Calculated properties

We ran DFT-r2SCAN on monoclinic ordered Ge0.5Si2.5N4 (Pm) and found that its volume per atom is 10.7 Å³ per atom.

We ran r²SCAN+D3(BJ) on rhombohedral BiAlO3 (R-3c) and found that its volume per atom is 10.6 Å³ per atom.

When rutile-type CrO2 ((110) plane strained biaxially by -1.6%) is calculated with PET-OMat-S (machine-learned potential), the volume per atom is 9.7 Å³ per atom. In experiments on unstrained CrO2 (P42/mnm), the volume is 9.50 Å³/atom (diffraction).

When CsMgBr3 (P63/mmc) is calculated with LAK, the volume per atom is 32.9 Å³ per atom.

We ran PBE+D3 on trigonal GaAlNAs (P3m1) and found that its volume per atom is 16.7 Å³ per atom.

When monoclinic VPtTe4 (P2/m) is calculated with PBE+D3(BJ), the volume per atom is 24.7 Å³ per atom.

We ran SevenNet-l3i5 (machine-learned potential) on tetragonal Pb2SnTiO6 (P4/mmm) and found that its volume per atom is 13.3 Å³ per atom.

We ran DFT-PBEsol on YGa5N6 (P-3m1) and found that its volume per atom is 10.2 Å³ per atom.